First-principles data

We ran MS1 on ZnRh2NiC (P4/mmm) and found that its V/N is 11.9 Å^3/atom.

We ran PET-OMAD-S (machine-learned potential) on AlAsB<sub>3</sub>N<sub>3</sub> (R3m) and found that its V/N is 8.9 Å^3/atom.

We ran r²SCAN on chalcopyrite CuGaS<sub>2</sub> (I-42d) and found that its V/N is 18.6 Å^3/atom. Measurements on CuGaS2 (I-42d) find a volume of 18.72 Å³/atom (diffraction).

We ran r2SCAN+rVV10 on Mg<sub>2</sub>OSc<sub>6</sub> (Fm-3m) and found that its V/N is 20.8 Å^3/atom.

When SnGe2SiTe8 (P-4) is calculated with PBEsol, the V/N is 33.4 Å^3/atom.

We ran PBEsol on AlNbO4 (C2/c) and found that its V/N is 9.6 Å^3/atom.

When CuNiZn<sub>2</sub> (P4/mmm) is calculated with r²SCAN, the V/N is 12.0 Å^3/atom.

We ran PET-MAD-S 1.6 (machine-learned potential) on Bi<sub>2</sub>ClInSe<sub>2</sub>Te<sub>2</sub> (Cm) (remark: doubtful: this method may have relaxed the cell to another structure than the given one) and found that its V/N is 30.6 Å^3/atom.

We ran r²SCAN on ordered HgS<sub>0.75</sub>Te<sub>0.25</sub> (Pmn2<sub>1</sub>) and found that its V/N is 28.2 Å^3/atom.

When Ca4SSe3 (P4/mmm) is calculated with LDA, the V/N is 23.7 Å^3/atom.

When ordered Sn<sub>0.5</sub>Ge<sub>0.5</sub> (P-6m2) is calculated with HSE06, the V/N is 28.8 Å^3/atom.

We ran SCAN+rVV10 on Mg<sub>6</sub>SSe<sub>5</sub> (C2/m) and found that its V/N is 19.7 Å^3/atom.

We ran r²SCAN on Ag<sub>2</sub>SeTe<sub>2</sub>Ti (Cmc2<sub>1</sub>) and found that its V/N is 29.4 Å^3/atom.

When MgO<sub>2</sub>Sn (I4mm) (+0.5% (100) biaxial strain) is calculated with HSE06+D3, the V/N is 16.7 Å^3/atom.

We ran PBEsol on Cl<sub>6</sub>SnZn (R-3) and found that its V/N is 22.7 Å^3/atom.

We ran HSE06 on Cd<sub>5</sub>Mg<sub>2</sub>STe<sub>6</sub> (R3m) and found that its V/N is 33.3 Å^3/atom.

We ran MS-B86bl on Al<sub>2</sub>SrZn<sub>2</sub> (Fmmm) and found that its V/N is 20.8 Å^3/atom.

When AlAs<sub>3</sub>In<sub>3</sub>Sb (Pmm2) is calculated with r²SCAN, the V/N is 28.4 Å^3/atom.

When Cs<sub>4</sub>H<sub>4</sub>S<sub>2</sub>SeTe (Cm) is calculated with LDA, the V/N is 30.6 Å^3/atom.

We ran SevenNet-l3i5 (machine-learned potential) on CoGe<sub>2</sub>Si<sub>2</sub>Ti (R3m) and found that its V/N is 15.9 Å^3/atom.

When Y2CrN (R-3m) is calculated with MS-B86bl, the V/N is 20.7 Å^3/atom.

When Ag<sub>3</sub>F<sub>7</sub>Ti (R3m) (-2% axial strain in the [11-20] direction) is calculated with PBEsol, the V/N is 13.0 Å^3/atom.

When Ta2AuGa (Cmm2) is calculated with optB88-vdW, the V/N is 17.5 Å^3/atom.

When AsNiSb (Pmn2<sub>1</sub>) is calculated with HSE12, the V/N is 18.2 Å^3/atom.